| crystal | space group | case | theory | remark | result | experiment |
|---|---|---|---|---|---|---|
| GeRb2S4Zn | I-42m | - | r2SCAN | without LO-TO splitting | highest phonon wavenumber at q = 0 (without LO–TO splitting) 392 cm⁻¹ | - |
| InBN2 | P-4m2 | - | LDA | - | bulk modulus B0 229 GPa | - |
| GePd3Si4 | R3 | - | HSE06 | doubtful: it includes the strain energy of another functional's geometry | formation energy -0.12 eV atom⁻¹ | - |
| Cs2KRbPt2C4 | Cm | -2% biaxial strain in the (010) plane | HSE06 | - | longest Rb bond length in the first coordination shell 3.929 Å; εzz (z normal to the (010) plane) 1.591 % | - |
| molybdenum disilicide | P4/mmm | fixed MoAl2 cell | HSE06 | - | electronic density of states near the Fermi level (within about 0.2 eV) 0.560 states/eV per atom | - |
| Nb3V4 | I4/mmm | - | PBEsol | without LO-TO splitting | highest phonon wavenumber at q = 0 (without LO–TO splitting) 250 cm⁻¹ | - |
| C3N4Si | Pm | - | r²SCAN+D3(BJ) | - | formation energy 0.21 eV atom⁻¹ | - |
| AlCl4SeTa | C2 | fixed TaGaSeCl4 cell | r2SCAN | without LO-TO splitting | highest phonon wavenumber at q = 0 (without LO–TO splitting) 354 cm⁻¹ | - |
| yttrium orthovanadate | I4_1/amd | - | mBEEF | - | V/N 13.4 Å3/atom | volume = 13.28 Å³/atom (diffraction) |
| selenium | P3_121 | shear strain of +0.75% between the [11-20] and [0001] directions | r²SCAN+D3(BJ) | - | strain energy Es 0.106 meV per atom; shear stress 0.164 GPa | - |
| Ge2BiSbSe5 | Cm | +1% uniaxial strain along [100] | evGW@r²SCAN | - | theoretical direct gap Eg,dir 0.511 eV | - |
| Ag2FNaPo | P4/mmm | - | HSE06 | - | theoretical band-gap energy 0.00 eV | - |
| Ge2PdYZn | I-4m2 | - | r²SCAN+SOC | - | electronic density of states near the Fermi level (within about 0.2 eV) 0.198 states/eV per atom | - |
| Hf2RhRu | P4/mmm | - | PET-OMat-S (machine-learned potential) | - | bulk modulus B0 183 GPa | - |
| ordered GaP0.25As0.75 | Amm2 | - | SCAN+rVV10 | - | V/N 21.9 Å3/atom | - |
| Al3As3BiGa | Pmm2 | - | mBJ | - | theoretical direct gap Eg,dir 1.103 eV | - |